r²SCAN+D3(BJ) run on elemental nitrogen (C2/c, No. 15) finished: volume = 19.9 A^3/atom
LDA run on AlB2-type MnB2 (P6/mmm) finished: volume = 7.2 A^3/atom [experiment: volume 7.93 Å³/atom (diffraction)]
GGA-PBEsol run on ZnFe₆Ge (P4/mmm, No. 123), -0.8% isotropic strain within the (001) plane finished: volume = 11.5 A^3/atom
HSE03+SOC run on ordered In₀.₅Ga₀.₅P₀.₂₅Sb₀.₂₅As₀.₅ (Pm, No. 6) finished: volume = 26.5 A^3/atom
GGA-PBEsol run on TaNb5S6 (P-31m) finished: volume = 15.1 A^3/atom
GGA-PBEsol run on ordered In₀.₅Al₀.₅P₀.₂₅Sb₀.₇₅ (R3m, No. 160) finished: volume = 29.4 A^3/atom
PET-MAD-S 1.6 (machine-learned potential) run on dimagnesium silicide (Fm3̄m, No. 225), -1% isotropic strain within the (001) plane finished: volume = 20.8 A^3/atom [experiment: unstrained Mg2Si (Fm-3m): volume 21.34 Å³/atom (diffraction)]
HSE06+D3(BJ) run on ordered Ta₀.₅Nb₀.₅PtS₃Se (Cm, No. 8) finished: volume = 18.1 A^3/atom
GFN1-xTB (tight binding) run on Al₂GaP₃ (P3m1, No. 156), +2% [0001] uniaxial strain finished: volume = 22.0 A^3/atom
OFR2 run on Al₇Hf (Fm3̄m, No. 225) finished: volume = 16.5 A^3/atom
GGA-PBEsol run on Cu2SiS3 (Imm2) finished: volume = 17.1 A^3/atom
HSE run on V₃NbNi₄ (I4/mmm, No. 139) finished: volume = 12.1 A^3/atom
HSE06+D3 run on β-gallium monosulfide finished: volume = 22.0 A^3/atom [experiment: volume 21.57 Å³/atom (diffraction)]
HSE run on BiBa₂SbO₆ (C2/m, No. 12) finished: volume = 15.6 A^3/atom [experiment: volume 15.54 Å³/atom (diffraction)]
HSE run on ordered Cd₀.₂₅Zn₀.₇₅Se₀.₇₅Te₀.₂₅ (R3m, No. 160) finished: volume = 26.0 A^3/atom
rev-vdW-DF2 run on Hf3Te2 (I4/mmm), +3% uniaxial strain along [100] finished: volume = 25.6 A^3/atom
SevenNet-0 (machine-learned potential) run on Cd₃Se₂Te (P3m1, No. 156) finished: volume = 32.0 A^3/atom
N12 run on BiSb₃Nb₄O₁₆ (P1, No. 1) (remark: doubtful: the cell isn't fully relaxed) finished: volume = 13.7 A^3/atom
PET-OMat-S (machine-learned potential) run on Ni₃RuLu₂ (R3̄m, No. 166) finished: volume = 15.3 A^3/atom
optB88-vdW run on ScZrN2 (P4/mmm) finished: volume = 11.8 A^3/atom
HSE run on Zn₂LaMg₂ (Fmmm, No. 69) finished: volume = 23.5 A^3/atom
vdW-DF-cx run on AuSi₂P₃ (Imm2, No. 44) finished: volume = 19.5 A^3/atom
MACE-MPA-0 (machine-learned potential) run on MgCd2ZnS2O2 (Pm) finished: volume = 18.7 A^3/atom
MACE-MPA-0 (machine-learned potential) run on ordered In₀.₆Ga₀.₂Al₀.₂As (Cm, No. 8) finished: volume = 27.1 A^3/atom
mBEEF run on thallium aluminum molybdate (P3̄m1, No. 164) finished: volume = 17.1 A^3/atom
PET-OMat-S (machine-learned potential) run on CuCaGeSi₂ (I4mm, No. 107) finished: volume = 18.0 A^3/atom
revTPSS run on Pd₂Ti₃ (I4/mmm, No. 139) finished: volume = 15.6 A^3/atom
PBEsol+U run on TmBi2O4Br (P4/mmm), +1.5% biaxial strain in the (001) plane finished: volume = 17.1 A^3/atom [experiment: unstrained TmBi2O4Br (P4/mmm): volume 16.95 Å³/atom (diffraction)]
r²SCAN+SOC run on La₆AsP₃Se₂ (C2, No. 5), +0.8% isotropic strain within the (100) plane finished: volume = 28.6 A^3/atom
HSE run on Ni₄CoFeTa₂ (Cmmm, No. 65) (remark: doubtful: the cell isn't fully relaxed) finished: volume = 12.8 A^3/atom
TPSS run on CaSn2Te3 (P-3m1) finished: volume = 32.9 A^3/atom
HSE run on SrMg₃O₄ (Cmmm, No. 65) finished: volume = 11.3 A^3/atom